| Compound | Space group | Case | Theory | Result | measured |
|---|---|---|---|---|---|
| La2Lu2Hf3O12 | P-1, no. 2 | - | DFT-PBE | calculated density 8.45 g/cm^3; energy relative to competing phases 46 meV atom⁻¹; cohesive energy per atom 7.34 eV/atom | - |
| CuF3 | R-3c, no. 167 | - | r2SCANh | formation energy from the elements -1.70 eV/atom | - |
| Cs4SrSn3Se9 | R3, no. 146 | - | r2SCAN+rVV10 | volume per atom 34.9 Å3/atom | volume = 34.71 Å³/atom (293 K, diffraction) |
| Fe3Nb3SbTe3 | R3m, no. 160 | - | r2SCAN+rVV10 | volume per atom 20.0 Å3/atom | - |
| K4CuOF4 | P4/nmm, no. 129 | - | DFT-r2SCAN | calculated density 3.01 g/cm^3; cohesive energy per atom 3.82 eV/atom | - |
| CoMnFeO4 | P4122, no. 91 | - | r2SCAN+U | largest atomic magnetic moment 3.74 Bohr magnetons; saturation magnetisation μ_0M_s 0.31 T; energy of the lowest non-ferromagnetic order relative to the ferromagnetic state -157 meV per magnetic atom | - |
| Pb2OI2 | C2/m, no. 12 | - | DFT-HSE06 | computed Eg 2.77 eV | - |
| AgVOF5 | Imm2, no. 44 | - | r2SCAN+rVV10 | calculated density 4.14 g/cm^3; energy relative to competing phases 108 meV atom⁻¹; cohesive energy per atom 4.19 eV/atom | - |
| MgNi2O5 | P-1 | - | r2SCAN+U | volume per atom 9.8 Å3/atom | - |
| Sb2Se3 | P-3m1 | - | r2SCANh | computed minimum direct band gap 0.77 eV; computed Eg (with SOC) 0.65 eV; calculated density 5.59 g/cm^3; energy relative to competing phases 40 meV atom⁻¹ | Sb2Se3 (Pnma): density = 5.81 g/cm³ (300 K); Sb2Se3 (orthorhombic, Pnma): band gap = 1.2 eV (0 K, approximate); Sb2Se3 (phase not stated): smallest direct gap = 1.17 eV (polycrystal, stoichiometric) |
| FeBe4Al | F-43m, no. 216 | double counting: fixed, kelvin: 600 | PBEsol+DMFT at 600 K with a fixed double counting, paramagnetic | DMFT-calculated electronic gap of the paramagnet 0.0 eV; DMFT mass renormalization 1.5; DMFT electronic specific heat coefficient per formula unit 15.2 mJ/(mol K²); largest screened local moment along one axis from paramagnetic DMFT 0.5 Bohr magnetons; largest DMFT instantaneous on-site magnetic moment (z component) 1.69 Bohr magnetons | - |
| CePd2BiSb | P4/nmm, no. 129 | - | DFT-r2SCAN | calculated density 9.56 g/cm^3; energy relative to competing phases 46 meV atom⁻¹; cohesive energy per atom 4.19 eV/atom | - |
| Ba2LuNbO6 | Fm-3m | - | DFT-HSE06 | computed Eg 4.59 eV | - |
| AuGaBr4 | C2221, no. 20 | - | DFT-r2SCAN | calculated density 4.43 g/cm^3; energy relative to competing phases 23 meV atom⁻¹; cohesive energy per atom 2.59 eV/atom | - |
| KCoCl4 | C2/c, no. 15 | - | r2SCAN+rVV10 | calculated density 2.68 g/cm^3; cohesive energy per atom 3.22 eV/atom | - |
| GdPt2Pb | P63/mmc, no. 194 | - | the learned potential PET-OMATPES, at its own relaxed structure and not DFT's | MLIP-optimized volume 21.47 Å3/atom; MLIP formation energy of the MLIP-relaxed structure -0.832 eV/atom; MLIP hull distance at the MLIP-optimized geometry 51 meV atom⁻¹ | - |
| MgMn2Ni4Al | I41/amd, no. 141 | - | DFT-r2SCAN | largest atomic magnetic moment 3.69 Bohr magnetons; saturation magnetisation μ_0M_s 1.20 T; absolute value of the spin polarization at EF 42 %; energy of the lowest non-ferromagnetic order relative to the ferromagnetic state 69 meV per magnetic atom | - |
| LiTc | P-6m2 | no spin | DFT-r2SCAN | G 23 GPa; Young's modulus of elasticity 64 GPa | - |
| tetragonal spinel CdMn2O4 | - | - | DFT-r2SCAN | formation energy from the elements -1.87 eV/atom | - |
| CuSeS | P213, no. 198 | - | r2SCAN+rVV10 | calculated density 5.56 g/cm^3; energy relative to competing phases 33 meV atom⁻¹; cohesive energy per atom 3.46 eV/atom; Fermi-level density of states 0.53 per eV per atom | - |
| FeNbO4 | C2/m, no. 12 | - | r2SCAN+U | G 94.7 GPa; Young's modulus of elasticity 244 GPa | - |
| RbSnF3 | Pmn21, no. 31 | - | rev-vdW-DF2 | net magnetization 0.00 μB/atom | - |
| CuGaP2S6 | P-31c | - | r2SCAN+rVV10 | volume per atom 19.3 Å3/atom | - |
| CePtSi3 | I4mm | - | DFT-r2SCAN | net magnetization 0.18 μB/atom | - |
| AgFeF5 | C2/m | - | r2SCAN+U | computed Eg 1.02 eV | - |
| NpReB4 | Cmmm | - | DFT-r2SCAN | calculated density 12.37 g/cm^3; energy relative to competing phases -11 meV atom⁻¹; cohesive energy per atom 6.69 eV/atom; Fermi-level density of states 0.34 per eV per atom | - |
| ErCdGa | P-62m | - | DFT-r2SCAN | volume per atom 21.3 Å3/atom | - |
| AlB3O6 | I212121, no. 24 | - | DFT-PBE | calculated density 1.38 g/cm^3; energy relative to competing phases 48 meV atom⁻¹; cohesive energy per atom 6.59 eV/atom | - |
| CsLiCd2S3 | Pmm2, no. 25 | - | DFT-HSE06 | formation energy from the elements -0.99 eV/atom | - |
| B2 HfIr | - | no spin | DFT-r2SCAN | calculated density 17.64 g/cm^3; cohesive energy per atom 7.67 eV/atom; Fermi-level density of states 0.836 per eV per atom | - |
| BeCl2 | P-3m1, no. 164 | - | DFT-HSE06 | computed minimum direct band gap 7.60 eV | - |
| ZrGeTe4 | Cmc21, no. 36 | - | r2SCAN+D4 | net magnetization 0.00 μB/atom | - |